Calculated properties

[r2SCAN] CuSi2P3 (Imm2): mean atomic volume = 17.8 Å³ per atom
[r2SCAN] CdHfN2 (P3m1): mean atomic volume = 13.6 Å³ per atom
[r2SCAN+D3(BJ)] KBe2BO3F2 (R32): mean atomic volume = 11.3 Å³ per atom [observed: volume = 11.78 Å³/atom (diffraction)]
[MACE-MPA-0 (machine-learned potential)] TiIrRhGa (F-43m): mean atomic volume = 14.4 Å³ per atom
[optB88-vdW] Hf4RuCo (I422): mean atomic volume = 18.8 Å³ per atom
[OFR2] Hf3Si2 (P4/mbm), -2% (110) biaxial strain: mean atomic volume = 17.2 Å³ per atom
[PBEsol] Rh3Au (Pm-3m): mean atomic volume = 14.4 Å³ per atom
[PET-MAD-S 1.6 (machine-learned potential)] AuAgInSn3 (Pmm2): mean atomic volume = 25.2 Å³ per atom
[PET-MAD-S 1.6 (machine-learned potential)] PbHg2MgTe4 (I-4): mean atomic volume = 38.0 Å³ per atom
[PET-MAD-S 1.6+D3(BJ) (machine-learned potential)] InSiS3 (P-31m), +1% biaxial strain in the (0001) plane: mean atomic volume = 21.9 Å³ per atom
[TPSS] Hf2Zn (I4/mmm): mean atomic volume = 19.3 Å³ per atom
[SOGGA] Ag2ScSn (P4/mmm): mean atomic volume = 19.0 Å³ per atom
[r2SCAN] ordered Al0.5Ga0.5N (Cmmm): mean atomic volume = 11.4 Å³ per atom
[HSE06+D3] Mg2Al2Te4Se (P-3m1), -1% uniaxial strain along [1-100]: mean atomic volume = 28.2 Å³ per atom
[MACE-MPA-0 (machine-learned potential)] Zn3InGaSe6 (R3m): mean atomic volume = 25.6 Å³ per atom
[BEEF-vdW] Ga2AlPAs2 (I-4m2), -0.8% (001) biaxial strain: mean atomic volume = 22.7 Å³ per atom
[PBEsol] AuAg4Sn (C2/m): mean atomic volume = 17.7 Å³ per atom
[HSEsol] Y2SiTe (P4/mmm): mean atomic volume = 26.3 Å³ per atom
[PET-OMat-S (machine-learned potential)] chalcopyrite AgInSe2 (I-42d): mean atomic volume = 29.0 Å³ per atom [observed: volume = 27.27 Å³/atom (diffraction)]
[r2SCAN] Cs2Na3AgF6 (C2): mean atomic volume = 17.8 Å³ per atom
[r2SCAN] Cu3AgCl4 (I-42m), -0.8% (001) biaxial strain: mean atomic volume = 20.8 Å³ per atom
[LDA] Ni2Te (Cmcm), +1.5% (010) biaxial strain: mean atomic volume = 16.4 Å³ per atom
[rev-vdW-DF2] MgInCl3 (Pm-3m): mean atomic volume = 24.5 Å³ per atom
[HISS] HfZrW2V4Ge4 (I4mm): mean atomic volume = 15.1 Å³ per atom